DFT results

Calculations on ordered Ge0.25Si0.75O2 in C2, no. 5 with rigid-ion Morse (force field) yield an atomic volume of 14.5 A^3/atom.

In experiments on In (I4/mmm), the volume is 26.14 Å³/atom (diffraction). Calculations on bcc In with r2SCAN+rVV10 yield an atomic volume of 26.1 A^3/atom.

With r²SCAN, we obtain for ordered PbHf0.5Ti0.5O3 in P4mm, no. 99 ((100) plane strained biaxially by -1.5%) an atomic volume of 13.3 A^3/atom.

With r²SCAN, we obtain for the sodium lanthanum hafnium oxide NaLaHf2O6 in Fm-3m, no. 225 (remark: doubtful) an atomic volume of 13.7 A^3/atom.